alpha-PbO2 (Pbcn), holes; HSE06 with spin–orbit coupling; maximum PF/τ at 300 K 16 ×10¹⁰ W/(m K² s); maximum PF/τ at 600 K 37 ×10¹⁰ W/(m K² s); maximum PF/τ at 900 K 39 ×10¹⁰ W/(m K² s)
N6Rb5Re2 (C2/c); r2SCAN meta-GGA; distance to the convex hull 37 meV per atom; atomisation energy per atom 4.07 eV per atom; crystal density 4.81 g/cm^3; spin-orbit-corrected formation energy per atom -0.399 eV per atom
CoGa4Ru3 (P4/mmm); r²SCAN with spin–orbit coupling; magnetocrystalline anisotropy K 0.14 MJ/m³; magnetic anisotropy energy (MAE) 0.089 meV per magnetic atom
chalcopyrite CuInS2 (I-42d), on the r2SCAN structure; G0W0@HSE06; calculated bandgap energy 1.48 eV [expt.: band gap = 1.53 eV (chalcopyrite, 300 K)]
O24P6Ti3W (R3), calculated at 300 K; r2SCAN meta-GGA; intragranular κ_lat along the a axis (grain size 100 nm) 1.6 W m⁻¹ K⁻¹; κL along b in a single 100 nm grain 1.6 W m⁻¹ K⁻¹
Sb2Sn2Te5 (P-3m1); HSE06 with spin–orbit coupling; thermopower of the undoped material at 600 K assuming DOS-proportional scattering 10 μV/K; thermopower of the undoped material at 900 K assuming DOS-proportional scattering -7 μV/K
hexagonal Ge2Sb2Te5 (P-3m1); HSE06 with spin–orbit coupling; σaa/τ at zero doping and T = 900 K 1.7 ×10¹⁸ per Ω m s; intrinsic c-axis conductivity normalised by the relaxation time τ at 600 K 0.054 ×10¹⁸ per Ω m s; intrinsic c-axis conductivity normalised by the relaxation time τ at 900 K 0.51 ×10¹⁸ per Ω m s
Ag2AuCsTe2 (C2/m); r²SCAN+rVV10; electric field gradient (EFG) Vzz at gold nuclei -23.1 ×10²¹ V/m²; EFG asymmetry parameter η at the Au site 0.16
Ir2AuSn4 (R-3m), 197Au Mössbauer spectrum; r2SCAN meta-GGA; quadrupole splitting (QS) at the Au site -3.44 mm/s; electric field gradient (EFG) Vzz at gold nuclei -32.4 ×10²¹ V/m²; EFG asymmetry parameter η at the Au site 0.00
MnRh3S4 (P-43m); r²SCAN with spin–orbit coupling; magnetocrystalline anisotropy K -0.83 MJ/m³; magnetic anisotropy energy (MAE) -0.80 meV per magnetic atom
F12IrSbXe (Cc), 193Ir Mössbauer spectrum; r²SCAN+rVV10; quadrupole splitting (QS) at the Ir site 3.22 mm/s; electric field gradient (EFG) Vzz at iridium nuclei 19.5 ×10²¹ V/m²; EFG asymmetry parameter η at the Ir site 0.67
AuPt9Rh2 (P4/mmm); r²SCAN with spin–orbit coupling; orbital magnetic moment of rhodium with spins along c 0.033 μB; orbital magnetic moment of gold with spins along c 0.006 μB; orbital moment μL of Rh for spins parallel to the a axis 0.043 μB; orbital moment μL of Au for spins parallel to the a axis 0.006 μB
cubic PbS(100)/cubic ZrOS(100) heterojunction; r²SCAN+rVV10 with HSE06 band edges (remark: this method missed its lab check); conduction band step from ZrOS to PbS -1.46 eV
LaHO (P4/nmm), electrons; HSE06 with spin–orbit coupling; maximum S²σ/τ at 600 K for abs(S) ≥ 100 μV/K 10 ×10¹⁰ W/(m K² s)
Sr2Ga (Cmcm); r2SCAN meta-GGA; ωp 1.92 eV; root-mean-square Fermi velocity 2.60 ×10⁵ m/s; ρ0λ product 37.0 ×10⁻¹⁶ Ω m²; smallest intraband plasma frequency 1.63 eV; plasma frequency along the direction where it is highest 2.10 eV; ρ0λ along the best axis 31.5 ×10⁻¹⁶ Ω m²
Au2CuTe4 (C2/m); r2SCAN meta-GGA; magnitude of e²qQ/h at the Au site 27.4 MHz; frequency of the uppermost Au NQR line 14.2 MHz
Bi2GeS4 (Pnma); r²SCAN+rVV10 and r²SCAN; Fröhlich α (electrons) 0.781; binding energy of the electron polaron 22 meV; electron effective mass including polaronic renormalisation 0.37 m_0
amorphous Ge0.13Te0.87; r²SCAN with HSE06's shift (remark: a learned potential made the glass; this method failed a lab check: Tauc gap, between like materials); calculated Tauc-plot optical bandgap 0.593 eV
SrMn2O6 (P-31m); r2SCAN meta-GGA; spin-wave stiffness coefficient 239 meV Å²; exchange stiffness coefficient 3.4 pJ/m
Ag3AuLa2 (Pmm2); r2SCAN meta-GGA; electric field gradient (EFG) Vzz at gold nuclei 30.8 ×10²¹ V/m²; EFG asymmetry parameter η at the Au site 0.06; magnitude of e²qQ/h at the Au site 407 MHz; frequency of the uppermost Au NQR line 204 MHz
O10TeV2Zn3 (P2_1/c); r2SCAN meta-GGA; Frohlich coupling strength for holes 4.98; hole polaron stabilization energy 272 meV
CeCu2O2S2Y (P4mm); r2SCAN meta-GGA; atomisation energy per atom 5.66 eV per atom; crystal density 5.95 g/cm^3
AgAsIrO6 (P-31c), 193Ir Mössbauer spectrum; r2SCAN meta-GGA; quadrupole splitting (QS) at the Ir site 0.90 mm/s; electric field gradient (EFG) Vzz at iridium nuclei 5.54 ×10²¹ V/m²; EFG asymmetry parameter η at the Ir site 0.59
La2Li3NpSe6 (C2/m); r²SCAN+rVV10 shifted to the HSE06 gap; n(589 nm) at 25° from the a axis 2.98; n (λ = 589 nm, E at 25° to b) 3.01